Simulation summary

NbCr<sub>4</sub>Mo<sub>2</sub> (R-3m, no. 166) / SG4 / V/N: 13.3 Å^3/atom
Ba<sub>2</sub>PbScTi<sub>2</sub>O<sub>9</sub> (P-3m1, no. 164) / DFT-r2SCAN / V/N: 13.1 Å^3/atom
Co<sub>4</sub>Ni<sub>3</sub>Cu (P2/m, no. 10) / EAM (force field) / V/N: 11.1 Å^3/atom
WMo<sub>2</sub>CrC<sub>4</sub> (Pmm2, no. 25), ordered Pmm2 structure with 44% unlike-atom pairs / SevenNet-l3i5 (machine-learned potential) / V/N: 10.1 Å^3/atom
Hf<sub>3</sub>TiTa<sub>4</sub>Si<sub>4</sub> (Amm2, no. 38), -1% [010] uniaxial strain / DFT-r2SCAN / V/N: 17.3 Å^3/atom
tetragonal scheelite BiVO4 (I41/a), -0.8% biaxial strain in the (001) plane / r2SCAN+SOC / V/N: 12.6 Å^3/atom [measured: unstrained BiVO4 (Pbcn): volume = 13.51 Å³/atom (diffraction)]
YAuPd<sub>4</sub> (F-43m, no. 216) / MS0 / V/N: 17.0 Å^3/atom
Ag<sub>7</sub>Cu (R-3m, no. 166), (0001) plane strained biaxially by -3% / PET-OMat-S (machine-learned potential) / V/N: 16.6 Å^3/atom
BaAg<sub>2</sub>GeS<sub>3</sub>Se (P2<sub>1</sub>, no. 4) / DFT-PBEsol / V/N: 23.6 Å^3/atom
FePd4Ni4 (I4/mmm), +3% biaxial strain in the (110) plane / EAM (force field) / V/N: 13.1 Å^3/atom
Fe3N2 (R-3c) / DFT-r2SCAN / V/N: 8.5 Å^3/atom
HfZrPd<sub>6</sub> (P4/mmm, no. 123) / PET-OMat-S (machine-learned potential) / V/N: 16.2 Å^3/atom
Tl<sub>2</sub>BiO<sub>5</sub> (C2/c, no. 15), -2.25% [100] uniaxial strain / MACE-MPA-0 (machine-learned potential) / V/N: 15.7 Å^3/atom
R-13 (Cmc2<sub>1</sub>, no. 36), 4 GPa / MACE-MPA-0+D3(BJ) (machine-learned potential) / V/N: 13.3 Å^3/atom
Cd<sub>2</sub>Hg<sub>3</sub>S<sub>5</sub> (R3m, no. 160), -1.2% [1-100] uniaxial strain / SOGGA / V/N: 24.9 Å^3/atom
TaW<sub>2</sub> (Fd-3m, no. 227) / optB88-vdW / V/N: 17.4 Å^3/atom
CoCu (Pmma), at 20 GPa / DFT-r2SCAN / V/N: 10.3 Å^3/atom
lead sulphide (I4/mmm, no. 139) / DFT-PBEsol / V/N: 25.6 Å^3/atom [measured: PbS (Fm-3m): volume = 25.98 Å³/atom (200 K, diffraction)]
LaZn4Ga2 (Cmmm), at 5 GPa / PET-OMat-S (machine-learned potential) / V/N: 17.4 Å^3/atom
Mn<sub>2</sub>Ni<sub>9</sub>Sb (P4/mmm, no. 123) / DFT-PBEsol / V/N: 11.4 Å^3/atom
KMgBiI<sub>6</sub> (P312, no. 149) / optB88-vdW / V/N: 41.5 Å^3/atom
Ta<sub>3</sub>W<sub>4</sub> (R3m, no. 160) / DFT-r2SCAN / V/N: 16.7 Å^3/atom
D022 VPt<sub>3</sub> (I4/mmm, no. 139), spin polarization neglected / DFT-PBEsol / V/N: 14.4 Å^3/atom [measured: VPt3 (I4/mmm): volume = 14.36 Å³/atom (diffraction)]
TiRh<sub>4</sub>Zn<sub>2</sub>Ge (P4/mmm, no. 123), (001) plane strained biaxially by -1% / DFT-r2SCAN / V/N: 13.5 Å^3/atom